Calculated properties

We ran r2SCAN+D4 on trigonal Hf3As2Se9 (No. 157) and found that its calculated density is 6.02 g/cm3 and its formation energy ΔEcp relative to the most competing phases is 16 meV per atom.

When monoclinic Rh5Al3Mn2Be2Se16 (No. 10) is calculated with DFT (r2SCAN), the shear modulus G is 41 GPa and the Young's modulus E is 106 GPa.

We ran DFT-PBEsol on tetragonal Ga2ZnHf (No. 123) and found that its atomic volume is 15.9 Å3/atom.

When orthorhombic ordered CdTe0.75S0.25 (No. 25) is calculated with phonons at Γ and the response to a field (r2SCAN+rVV10), the static relative permittivity supplied to AMSET is 10.5 and the effective PO phonon energy ħω_PO is 24 meV.

When the (20-21) surface of Zr3RhIr2In3 (P-62m) is calculated with DFT (r2SCAN), the surface energy σ is 1.65 J m⁻².

When Ga2GeTe (I-42d) is calculated with r2SCANh, the theoretical band gap is 1.18 eV.

When cubic Si19C4 (No. 218) (temperature: 300) is calculated with derived from AMSET without the carriers' screening of phonons (r2SCAN's bands fitted to HSE06's, with spin-orbit coupling), and from the phonons' Boltzmann equation (r2SCAN), the figure of merit zT at 900 K and optimal hole doping, with κl scaled from its 300 K value is 0.17.

When orthorhombic Ge3TeSe2 (No. 62) is calculated with hybrid DFT (HSE06), the theoretical band gap is 1.09 eV.

We ran r2SCAN, static, by perturbation theory on Rb2Mo3O9(TeO3) (R3) and found that its powder-averaged static SHG coefficient is 14.61 pm/V and its largest zero-frequency second-harmonic coefficient d for co-polarized fields is 25.32 pm/V.

When cubic Fe5Zr (No. 216) is calculated with DFT (r2SCAN), the calculated density is 7.55 g/cm3, the formation energy ΔEcp relative to the most competing phases is -9 meV per atom, the crystal binding energy relative to isolated atoms is 4.95 eV atom⁻¹ and the density of states at the Fermi level is 0.39 per eV per atom.

When AgCuO2 (I41/a) (temperature: 600, bands: hse06, carriers: holes, doping: 19) is calculated with phonons at Γ and the response to a field (r2SCAN), the static relative permittivity supplied to AMSET is 25.7 and the effective PO phonon energy ħω_PO is 22 meV.

When tetragonal ZnLiGe2N4 (No. 82) is calculated with r2SCAN+rVV10, the bulk elastic modulus is 132 GPa.

When orthorhombic RuRb2As2 (No. 72) is calculated with DFT (r2SCAN), the shear modulus G is 8 GPa and the Young's modulus E is 21 GPa.

We ran hybrid DFT (HSE06) on wurtzite BAs and found that its enthalpy of formation is -0.10 eV atom⁻¹.

When tetragonal In2CdGeN4 (No. 121) is calculated with r2SCAN+rVV10, the bulk elastic modulus is 154 GPa.

When rhombohedral Sb3AsO6(10-11) (No. 166) is calculated with r2SCAN+rVV10, the ionization energy is 6.27 eV.

We ran DFT (r2SCAN) on α-PdCl2 (No. 58) and found that its atomic volume is 24.5 Å3/atom. As measured, PdCl2 (Pnnm) has a volume of 23.33 Å³/atom (diffraction).

When rhombohedral Be2CuO2F (No. 166) (temperature: 300, grain: 20) is calculated with r2SCAN+U, the r2SCAN+U Boltzmann-transport lattice thermal conductivity κl along the highest-κ direction at 300 K is 88.04 W m-1 K-1, the directionally averaged isotopically pure lattice thermal conductivity κ_lat at 300 K from the Boltzmann transport equation with r²SCAN+U is 80.61 W m-1 K-1, the four-phonon contribution to the total scattering rate of heat-carrying phonons at 300 K (BTE, r2SCAN+U) is 12.4 %, the thermal-conductivity-weighted median phonon mean free path Λ50 at 300 K (Boltzmann transport, r2SCAN with Hubbard U) is 43.4 nm, the κL along a at 300 K (BTE, r2SCAN+U) is 88.04 W m-1 K-1 and the lattice thermal conductivity along the b axis at 300 K (BTE, r2SCAN+U) is 88.04 W m-1 K-1.

We ran G0W0 with spin-orbit coupling on cubic BaGe2Te3Se2 (No. 227) and found that its theoretical band gap is 1.50 eV.

We ran r2SCAN+rVV10 on triclinic Ag3NOF10(20-1) (No. 1) and found that its surface energy σ is 0.26 J m⁻².

We ran DFT (r2SCAN) on orthorhombic SnTi3O8 (No. 71) and found that its shear modulus G is 110 GPa and its Young's modulus E is 285 GPa.

When monoclinic AgGeSbSe3 (No. 9) is calculated with DFT (r2SCAN), the enthalpy of formation is -0.21 eV atom⁻¹.

We ran r2SCAN+U on Ag4NiCo2MnO8 (P2/m) (remark: the magnetic order is undecided) and found that its maximum local magnetic moment is 2.65 μ_B, its saturation magnetization is 0.06 T and its energy by which FM order is favored over the best competing order is -22 meV per magnetic atom.

When orthorhombic HfSc2LiO2N2 (No. 47) is calculated with DFT (r2SCAN), the shear modulus G is 157 GPa and the Young's modulus E is 378 GPa.

We ran DFT (r2SCAN) on tetragonal In3Cu3Se2S4 (No. 115) and found that its calculated density is 5.10 g/cm3, its formation energy ΔEcp relative to the most competing phases is 7 meV per atom and its crystal binding energy relative to isolated atoms is 3.59 eV atom⁻¹.

We ran r2SCAN+rVV10 on the (111) surface of Zn5(NO3)2(OH)8·2H2O (C2/m) and found that its surface energy σ is 0.52 J m⁻².

When tetragonal WTiO5 (No. 85) is calculated with r2SCAN+U, the calculated density is 5.58 g/cm3 and the formation energy ΔEcp relative to the most competing phases is 65 meV per atom.

We ran r2SCAN+rVV10 on RuBe3AlB (R3m) (temperature: 300, grain: 20) and found that its κL,c(300 K) from DFT (r2SCAN) + phonon BTE is 32.72 W m-1 K-1.

We ran r2SCAN+rVV10 on orthorhombic Cd3Se4 (No. 21) and found that its atomic volume is 26.3 Å3/atom.

We ran DFT (r2SCAN) on orthorhombic Fe2BaSe3 (No. 26) and found that its maximum local magnetic moment is 3.20 μ_B, its saturation magnetization is 0.00 T and its energy by which FM order is favored over the best competing order is -174 meV per magnetic atom. Experimentally, Fe2BaSe3 (orthorhombic Pnma) has an ordered moment of 2.8 μB (powder, for Fe, neutron scattering).

We ran DFT (r2SCAN) on CuPt-ordered InGaP2 (R3m) and found that its bulk elastic modulus is 76 GPa.

When orthorhombic Al3Pt2Ge (No. 62) is calculated with DFT (r2SCAN), the theoretical band gap is 0.00 eV.